DFT results

Experimentally, NaBeSb (P63/mmc) has a volume of 23.10 Å³/atom (diffraction). With DFT (r2SCAN), we obtain for NaBeSb (space group P-6m2) a volume of 23.8 Å³/atom.

With hybrid DFT (HSE06), we obtain for ZrTiAg2In2 (space group P-4m2) a density ρ of 7.460 g/cm3, a nearest-neighbor distance averaged over all atoms of 2.755 Å, an average distance from Zr to its 4 nearest neighbors of 2.795 Å and an average distance from Ti to its 4 nearest neighbors of 2.734 Å.

With DSH, we obtain for tetragonal perovskite lead titanate (-3.6% [100] uniaxial strain, lateral dimensions fixed) a calculated band gap Eg of 3.44 eV.

With DFT (r2SCAN), we obtain for SrCaAuAs (space group F-43m) (remark: without LO-TO splitting) a highest-frequency Γ mode without LO–TO splitting of 158 cm^-1.